Computed values

When B on Si's site in SrGeSi5N8 (Cm) is calculated with the study of a defect (r2SCAN, against HSE06's band edges), the impurity formation energy for a Fermi level at the center of the band gap is 0.48 eV.
When Tl3Al5O12 (Ia-3d, #230) is calculated with r2SCAN, the net magnetization is 0.0 Bohr magnetons per atom.
We ran band alignment in G0W0 (on r2SCAN's bands) on the (100) surface of tetragonal NaTaO3 (P4/mbm) (remark: about 0.3 eV less on a face of like energy; a learned potential puts a cut that couldn't be used 0.14 J/m² lower) and found that its G0W0 ionization potential is 8.00 eV and its depth of the G0W0 conduction band minimum below the vacuum level at the most stable surface is 3.78 eV.
We ran r2SCAN+rVV10 on the (0001) surface of GeNCl (R3m) (remark: may be polar) and found that its γ_surf is 0.2 J/m^2.
When SrPbSiO5 (C2/c, #15) is calculated with HSE06, the theoretical VBM–CBM gap is 3.1 eV.
We ran HSE06 on Zn4S3Cl2 (I-4m2, #119) and found that its theoretical VBM–CBM gap is 3.9 eV.
We ran r2SCAN+rVV10 on ordered Mg0.8Hg0.2S (I4/m, #87) and found that its crystallographic density D_x is 4.16 g cm⁻³, its E_hull (compound itself excluded from the hull) is 65 meV/atom and its cohesive energy of the solid is 3.68 eV atom⁻¹.
We ran HSE06 on Ca2SnGeTe4 (R-3m) and found that its theoretical VBM–CBM gap is 1.6 eV.
We ran r2SCAN on MnAl (C2/m) (elements: metals) and found that its energy cost of the most favourable interchange of two atoms of different species is 0.42 eV.
When Sc2Pd8Si3As2 (Cmce) is calculated with r2SCAN, the bulk modulus B is 148 GPa.
We ran r2SCAN+U on Ba2NiPtO6 (R-3m, #166) (remark: the magnetic order is undecided) and found that its net magnetization is 0.2 Bohr magnetons per atom.
We ran r2SCAN on ordered MgTe0.2Se0.8 (I4/mmm, #139) and found that its volume per atom is 22 A^3/atom.
We ran r2SCAN on Ti2BN (Cm, #8) and found that its crystallographic density D_x is 4.90 g cm⁻³, its E_hull (compound itself excluded from the hull) is 36 meV/atom, its cohesive energy of the solid is 6.52 eV atom⁻¹ and its total DOS at the Fermi energy is 0.33 per eV per atom.
When SrLaMgHfO5F (P21, #4) is calculated with a hybrid's calculation of manganese's light (HSE06 ΔSCF on r2SCAN+U's structure, scaled to measurement), the photon energy of Mn(II) emission is 1.52 eV.
We ran r2SCAN on GaZr2TaO8 (I-4, #82) and found that its ΔE_f is -3.2 eV atom⁻¹.
We ran HSE06 on vaterite CaCO3 (C2/c) and found that its theoretical min. direct gap is 7.11 eV.
We ran r2SCAN+U on Y18MnMo5O36 (P1, #1) (remark: the magnetic order is undecided) and found that its net magnetization is 0.1 Bohr magnetons per atom.
When the Ba3PbO5(101) surface (P4/ncc, #130) is calculated with r2SCAN+rVV10, the γ_surf is 0.7 J/m^2.
We ran r2SCAN+rVV10 on ScBi (P63/mmc, #194) and found that its ΔE_f is -0.9 eV atom⁻¹.
When Hf17Ge18 (P21) is calculated with r2SCAN, the shear modulus of elasticity is 66 GPa and the modulus of elasticity is 169 GPa.
We ran HSE06 on TeO3 (P42/nmc, #137) and found that its theoretical min. direct gap is 2.83 eV and its theoretical band gap with SOC is 2.84 eV. As measured, TeO3 (VF3-type rhombohedral (phase I, beta-TeO3), R-3c) has a band gap of 3.25 eV (powder).
We ran DD-RSH-CAM with spin-orbit coupling on WAlCN (P63mc) and found that its theoretical bandgap difference (lowest direct − fundamental, DD-RSH-CAM) is 1.04 eV.
When BeSnN2 (P3m1, #156) is calculated with HSE06, the theoretical min. direct gap is 4.16 eV and the theoretical band gap with SOC is 3.66 eV.
We ran r2SCAN on Cs18Ti4O17 (P-1) and found that its volume per atom is 26 A^3/atom.